TASK run on Li3WO3H3 (R3) (remark: doubtful) finished: hole conductivity effective mass (directional harmonic mean) = 3.603 m0
r²SCAN run on HfZr3Ni2Ge2Si2 (Cm, No. 8), under biaxial strain of -4.5% in the (010) plane finished: maximum first-shell Hf–neighbour separation r_max = 2.970 angstrom, out-of-plane strain normal to (010) = 4.209 %
LDA run on NaYCo4O8 (F-43m), -2% biaxial strain in the (001) plane finished: calculated band gap Eg = 0.76 eV
Stillinger-Weber (force field) run on Zn4SSeTe2 (P-4m2, No. 115) finished: elastic constant C44 = 37.42 GPa, Voigt-Reuss-Hill Poisson ratio ν_VRH = 0.323, vL (polycrystal) = 4.903 km/s, polycrystalline transverse sound velocity = 2.505 km/s, θD from the mean sound velocity = 286.1 K
GGA-PBEsol run on Y3ScO6 (R-3, No. 148), under biaxial strain of +1.5% in the (10-10) plane finished: volume per atom = 14.1 Å³/atom
GW (G₀W₀@PBEsol) run on Pb2SnO4 (I4/mmm), at 12 GPa finished: calculated band gap Eg = 2.72 eV
PBEsol+D3(BJ) run on C4H4N8 (P21/c, No. 14), under an applied pressure of 4 GPa (remark: doubtful) finished: hole conductivity effective mass (directional harmonic mean) = 2.152 m0
LAK run on AuAl8 (I4/mmm, No. 139), under biaxial strain of +1.5% in the (100) plane finished: D(E) averaged from about 0.2 eV below to about 0.2 eV above EF = 0.306 states/eV per atom
LDA run on RbGdS2 (P63/mmc, No. 194) finished: magnetic moment per atom = 1.75 μB per atom
GGA-PBEsol run on UCo2 (Fd-3m, No. 227) finished: volume per atom = 13.2 Å³/atom [experimental value: volume 14.16 Å³/atom (diffraction)]
PBEsol+DMFT run on VTaCTe2 (P3m1), on the lattice of VTaCSe2 finished: maximum long-time d-shell magnetic moment in the paramagnetic phase = 0.128 μ_B, largest instantaneous d-shell magnetic moment = 1.796 μ_B, quasi-particle mass in units of the bare band mass = 1.103
PET-OMAD-S (machine-learned potential) run on La3PtPd8 (R-3m) finished: volume per atom = 18.8 Å³/atom
HSE06+D3 run on SiH8 (I-4m2, No. 119) (remark: doubtful) finished: hole conductivity effective mass (directional harmonic mean) = 3.795 m0
GGA-PBEsol run on TiMnIrPt (Pmmm, No. 47), lattice fixed to that of TiMnCoPt finished: average nearest-neighbor distance = 2.604 angstrom, average of the 12 shortest interatomic distances from the Ir site = 2.643 angstrom
TM run on Co3Cu3Sn2 (Pmmm, No. 47), +2% uniaxial deformation along [010] finished: D(E) averaged from about 0.2 eV below to about 0.2 eV above EF = 0.750 states/eV per atom, spin polarization near EF = -37.53 %, largest single-site spin moment (m_max) = 1.398 μ_B
r²SCAN run on YbVO4 (I41/amd) finished: bulk modulus K = 156 GPa [experimental value: bulk modulus 141 GPa (powder, high-pressure X-ray diffraction in methanol-ethanol)]
GGA-PBEsol run on VAu4 (I4/m, No. 87), parallel spin configuration finished: volume per atom = 16.3 Å³/atom
LDA run on Tl3ClBr2 (P-3m1, No. 164) finished: volume per atom = 32.4 Å³/atom
PBEsol+DMFT run on ordered W0.75Mo0.25N (Cm, No. 8) finished: maximum long-time d-shell magnetic moment in the paramagnetic phase = 0.121 μ_B, largest instantaneous d-shell magnetic moment = 1.710 μ_B, quasi-particle mass in units of the bare band mass = 1.045
HSE run on Ti3Ru3C4 (P3m1, No. 156) finished: calculated lowest direct bandgap = 0.643 eV
HSE run on RbKH2S2O6 (P1, No. 1), +1.5% uniaxial deformation along [001] finished: lattice parameter a = 5.000 angstrom, unit cell dimension b = 5.850 angstrom, c = 6.809 angstrom, density ρ = 2.621 g cm⁻³, average nearest-neighbor distance = 1.547 angstrom, shortest S nearest-neighbour distance = 1.478 angstrom
AM05 run on Ge2Si (I4/mmm, No. 139), initial structure: I4/mmm finished: E_form = 0.33 eV atom⁻¹
r²SCAN run on InGa5Al2P2As6 (Fmm2, No. 42), under biaxial strain of -3% in the (001) plane finished: lattice parameter a = 7.781 angstrom, unit cell dimension b = 7.781 angstrom, c = 23.28 angstrom, density ρ = 4.848 g cm⁻³, average nearest-neighbor distance = 2.414 angstrom, shortest Ga nearest-neighbour distance = 2.376 angstrom
HSE run on Co4As4Te3Se (R3) finished: calculated band gap Eg = 1.05 eV